trigonal Pb2Bi2Se5 (P-3m1), +2% biaxial strain in the (0001) plane by r²SCAN+rVV10 → calculated lowest direct bandgap 0.616 eV
orthorhombic ordered Si0.5Ge0.5 (Pmma) by GW (G0W0 from PBE) → calculated lowest direct bandgap 0.860 eV
monoclinic ordered GeS0.375Se0.25Te0.375 (C2/m) by PBE0 → calculated lowest direct bandgap 0.934 eV
tetragonal HfSnO4 (P-4m2), at 3 GPa by DFT (PBE) → calculated lowest direct bandgap 2.015 eV
orthorhombic GeSi11 (Pmm2) by rev-vdW-DF2 → calculated lowest direct bandgap 0.701 eV
orthorhombic SnSi2O6 (C222) by GLLB-SC → calculated lowest direct bandgap 6.398 eV
monoclinic ordered In0.5Al0.25Ga0.25P (Pm) by HSE06@PBE → calculated lowest direct bandgap 1.665 eV
orthorhombic ordered Mg0.75Zn0.25O (Cmmm), +1.5% uniaxial strain along [100] by HSE06@PBE → calculated lowest direct bandgap 4.965 eV
trigonal ordered W0.75Mo0.25Se1.5Te0.5 (P3m1), -1.5% biaxial strain in the (0001) plane by HSE06@PBE → calculated lowest direct bandgap 1.804 eV
hexagonal AlBN2 (P-6m2), at 2 GPa by DFT (LDA) → calculated lowest direct bandgap 2.045 eV
geikielite (MgTiO3) (R-3) by hybrid DFT (HSE06) → calculated lowest direct bandgap 5.326 eV [experimental value: band gap 3.7 eV (geikielite)]
cubic K2AgSbF6 (Fm-3m) by HSE06@PBE → calculated lowest direct bandgap 4.251 eV
orthorhombic Sr2CaF6 (Immm), +3.6% biaxial strain in the (001) plane, other dimensions held by r²SCAN0 → calculated lowest direct bandgap 10.00 eV
2H-silicon carbide (P63mc), -2% biaxial strain in the (0001) plane by GW (G0W0 from PBE) → calculated lowest direct bandgap 5.266 eV [experimental value: unstrained SiC (cubic, F-43m): smallest direct gap 6.0 eV (300 K)]
monoclinic ordered Hf0.5Zr0.5Se2 (C2/m), +1.5% biaxial strain in the (100) plane, other dimensions held by HSE06@PBE (remark: doubtful: the step to a band edge, which was taken from another method's bands, may not hold here) → calculated lowest direct bandgap 1.075 eV
tetragonal PTO by hybrid DFT (HSE06) → calculated lowest direct bandgap 3.517 eV
trigonal ordered Sc0.5In0.5N (P3m1), -3% biaxial strain in the (0001) plane by GW (G0W0 from PBE) → calculated lowest direct bandgap 2.181 eV
BaAg2Se2 (I4/mmm), +2% biaxial strain in the (001) plane by DFT (PBE) → calculated lowest direct bandgap 0.344 eV
monoclinic ordered Ga0.875Al0.125P0.375As0.625 (Cm) by PBE0@PBE → calculated lowest direct bandgap 2.448 eV
hexagonal diamond Si (P63/mmc), +4.5% biaxial strain in the (0001) plane, other dimensions held by hybrid DFT (HSE06) → calculated lowest direct bandgap 1.001 eV [experimental value: unstrained Si (phase not stated): smallest direct gap 3.4 eV (4.2 K, at Γ point)]
tetragonal LiCuIn2Te4 (I-4) by DFT (r2SCAN) → calculated lowest direct bandgap 1.014 eV
MgO (Fm-3m), at 9 GPa by GW (G0W0 from PBE) → calculated lowest direct bandgap 7.957 eV [experimental value: MgO (rock-salt, Fm-3m) at ambient pressure: band gap 7.8 eV (approximate)]
CaSi2 (Pnma), on the lattice of BaSi2 by HSE06@PBE → calculated lowest direct bandgap 1.629 eV
cubic zirconium dioxide by GW (G0W0 from PBEsol) → calculated lowest direct bandgap 5.183 eV [experimental value: ZrO2 (monoclinic, P21/c): smallest direct gap 5.3 eV (electron energy loss spectroscopy)]